First-principles data

- orthorhombic germanium selenide, two-dimensional crystal, 1-layer: HSE06@PBE computed band gap 1.60 eV; vs measured: GeSe (Pnma): band gap 1.26 eV (nanostructure, 4 layers, diffuse reflectance)
- Be₃Mn (111) surface [Pm-3m, #221], 5.6 Å thick film: DFT-PBEsol computed band gap 0.00 eV
- HfZrSiGeO₈ [I-4, #82]: PBE0@PBE computed band gap 6.88 eV
- In₈SbP₃As₄ [R3m, #160]: DFT-PBEsol computed band gap 0.00 eV
- InGaAlN3 [P21]: HSE06@PBE computed band gap 2.89 eV
- Ta₃Cu [Pm-3m, #221]: DFT-PBEsol computed band gap 0.00 eV
- HfSiC2 [P3m1], (11-20) surface, 8.3 Å film: HSE06@PBE computed band gap 1.41 eV
- fergusonite LaNbO4 [C2/c], (010) surface, 5.7 Å film: HSE06@PBE (remark: doubtful) computed band gap 6.77 eV; vs measured: bulk LaNbO4 (monoclinic fergusonite, C2/c): band gap 4.35 eV (powder, UV-vis diffuse reflectance)